Simulation summary

At the r2SCAN level, chalcopyrite CdSnAs2 in I-42d (-0.75% biaxial strain in the (110) plane) shows an atomic volume of 28.1 Å^3/atom. At the MACE-MPA-0 (machine-learned potential) level, half-Heusler ErNiSb in F-43m (+2% biaxial strain in the (110) plane, other dimensions held) shows an energy relative to the unstrained structure of 11.57 meV per atom and an average in-plane normal stress (+ tensile, − compressive) of 4.181 GPa. According to SCAN+rVV10, Sn₃Ge₁₂Pb in P3m1 has an atomic volume of 25.6 Å^3/atom. According to r2SCAN, TiNiO₃ in R3 has an atomic volume of 10.1 Å^3/atom. In experiments on TiNiO3 (R-3), the volume is 10.11 Å³/atom (diffraction).